{"formula": "La4RhAsTe2", "sg": "P2/m, no. 10", "xc": "r2SCAN+rVV10", "saturation magnetization [T]": 0.019, "degree of spin polarisation at the Fermi energy [%]": 14}
{"formula": "Ba6Se3SBr2", "sg": "C2/m, no. 12", "xc": "r2SCAN+rVV10", "5d-projected local density of states at the Fermi level per eV per barium atom": 0.60, "4p-projected local density of states at the Fermi level per eV per selenium atom": 0.032, "3p-projected local density of states at the Fermi level per eV per sulfur atom": 0.034, "4p-projected local density of states at the Fermi level per eV per bromine atom": 0.026}
{"formula": "NaCoZnH6", "sg": "P312, no. 149", "xc": "r2SCAN", "basal-plane hole effective mass [m_0]": 2.6, "effective mass of holes in the c direction [m_0]": 9.2}
{"formula": "ErRh2Si2", "sg": "I4/mmm, no. 139", "xc": "r2SCAN", "ΔEf [eV/atom]": -1.20}
{"formula": "C14H10F6N6", "sg": "C2/c, no. 15", "xc": "r2SCAN+rVV10", "E_hull [meV/atom]": 297, "crystal binding energy relative to isolated atoms [eV/atom]": 4.97, "crystal density [g cm⁻³]": 1.80}
{"formula": "magnesium tellurite (MgTeO3)", "sg": "Pnma, no. 62", "xc": "r2SCAN", "single-crystal elastic constant C11 [GPa]": 184, "single-crystal elastic constant C12 [GPa]": 49.6, "single-crystal elastic constant C13 [GPa]": 51.5, "single-crystal elastic constant C22 [GPa]": 150, "single-crystal elastic constant C23 [GPa]": 67.9, "single-crystal elastic constant C33 [GPa]": 174}
{"formula": "bismuth diselenide (BiSe2)", "sg": "C2/m, no. 12", "xc": "r2SCAN+rVV10 shifted to the HSE06 gap", "calculated blueshift of the absorption onset from the bandgap [eV]": 0.25, "threshold energy for direct absorption of 10 per micrometer [eV]": 1.73, "α_dir(589 nm) [per μm]": 17, "η_max of an ideal 0.5 μm thick solar cell (direct transitions only) [%]": 21.6}
{"formula": "Sc4MgRhIr2", "sg": "R-3m, no. 166", "xc": "r2SCAN", "unscreened Drude ħω_p [eV]": 3.56, "smallest eigenvalue of the unscreened plasma frequency tensor [eV]": 3.30, "lowest-energy plasmon [eV]": 13.59, "−ε′/ε″ (633 nm)": 0.30, "solar-weighted absorptance of an optically thick sample [%]": 45, "T_vis of a 10 nm film [%]": 36}
{"formula": "BaFeC", "sg": "P4/nmm", "xc": "r2SCAN+rVV10", "imaginary part of the interband dielectric function at 0.5 eV": 39, "imaginary part of the interband dielectric function at 0.75 eV": 27, "imaginary part of the interband dielectric function at 1 eV": 17, "imaginary part of the interband dielectric function at 1.25 eV": 13, "imaginary part of the interband dielectric function at 1.5 eV": 13, "imaginary part of the interband dielectric function at 2 eV": 14}
{"formula": "TlNpVO6", "sg": "C2, no. 5", "xc": "r2SCAN", "nearest-neighbour V–O distance [Å]": 1.70, "nearest-neighbour Np–O distance [Å]": 1.78, "nearest-neighbour Tl–O distance [Å]": 2.84}
{"formula": "Ni(H3PO4)2(H2PO4)2", "sg": "P-1, no. 2", "xc": "r2SCAN+U+rVV10", "saturation magnetization [T]": 0.081}
{"formula": "MoCoAs", "sg": "Pnma, no. 62", "xc": "r2SCAN", "4d-projected local density of states at the Fermi level per eV per molybdenum atom": 0.49, "3d-projected local density of states at the Fermi level per eV per cobalt atom": 0.24, "4s-projected local density of states at the Fermi level per eV per arsenic atom": 0.008, "4p-projected local density of states at the Fermi level per eV per arsenic atom": 0.041}
{"formula": "FeNi2", "sg": "C2/m, no. 12", "xc": "r2SCAN + spin-orbit coupling", "spin magnetisation [T]": 1.55, "measured": "FeNi2 (alloy, Fm-3m): saturation moment per atom 1.444 μB (2 K, SQUID)"}
{"formula": "Ag2CuF6", "sg": "P2_1/c, no. 14", "xc": "r2SCAN", "Pugh's ductility index (B/G)": 3.55, "longitudinal speed of sound [km s⁻¹]": 4.09, "vt [km s⁻¹]": 1.85, "Debye sound velocity vD [km s⁻¹]": 2.09, "Debye temperature [K]": 261, "minimum lattice thermal conductivity [W m-1 K-1]": 0.76}
{"formula": "Co21In2B6", "sg": "Fm-3m, no. 225", "xc": "r2SCAN", "electric field gradient Vzz at In [×10²¹ V/m²]": 0.00, "electric field gradient Vzz at B [×10²¹ V/m²]": 0.33, "ηQ(B)": 0.00, "unsigned quadrupole coupling constant (QCC) of B [MHz]": 0.319, "highest NQR transition frequency for B [MHz]": 0.160}
{"formula": "Ce4B4At5", "sg": "C2/m, no. 12", "xc": "r2SCAN+rVV10", "E_hull [meV/atom]": 0.0, "crystal density [g cm⁻³]": 6.60}
{"formula": "Ag2GaAl", "sg": "R3m", "xc": "r2SCAN", "3p-projected electron count per Al site in the occupied bands": 2.4, "barycentre of the filled part of the Al 3p band referenced to the Fermi energy [eV]": -4.18}
{"formula": "RbInZrF6", "sg": "P-31c, no. 163", "xc": "r2SCAN shifted to the HSE06 gap", "refractive index at 589 nm (E ⊥ c)": 1.65, "refractive index for 589 nm light polarised parallel to the c-axis": 1.88}
{"formula": "K3Ce2ThSe6", "sg": "C2/m, no. 12", "xc": "r2SCAN+rVV10", "volume per atom [Å3/atom]": 30.8}
{"formula": "C11H21NO4", "sg": "P2_1, no. 4", "xc": "r2SCAN+rVV10", "single-crystal elastic constant C46 [GPa]": -2.6}
{"formula": "Ca2Ni4InSn3", "sg": "P-4m2, no. 115", "xc": "r2SCAN", "Drude plasma frequency [eV]": 4.50, "vF,rms [×10⁵ m/s]": 5.05, "ρ·λ [×10⁻¹⁶ Ω m²]": 12.7, "lowest plasma frequency ωp [eV]": 3.71, "maximum plasma frequency [eV]": 4.84, "product of bulk resistivity and mean free path (ρ0λ) along the optimal axis [×10⁻¹⁶ Ω m²]": 10.6}
{"formula": "C10H12ClNO3", "sg": "P21", "xc": "r2SCAN+rVV10", "mean Bader charge on carbon atoms [e]": 0.33, "mean Bader charge on hydrogen atoms [e]": 0.15, "mean Bader charge on oxygen atoms [e]": -1.17, "mean Bader charge on nitrogen atoms [e]": -1.32, "mean Bader charge on chlorine atoms [e]": -0.24}
{"formula": "SrPt2GaSi", "sg": "P4/nmm, no. 129", "xc": "r2SCAN", "unscreened Drude ħω_p [eV]": 4.79, "smallest eigenvalue of the unscreened plasma frequency tensor [eV]": 3.65, "lowest-energy plasmon [eV]": 14.41, "−ε′/ε″ (633 nm)": 0.81, "solar-weighted absorptance of an optically thick sample [%]": 33, "T_vis of a 10 nm film [%]": 38}
{"formula": "LaSi10", "sg": "P6_3/mmc, no. 194", "xc": "r2SCAN", "product of resistivity and electron mean free path along the least favourable axis [×10⁻¹⁶ Ω m²]": 22.6}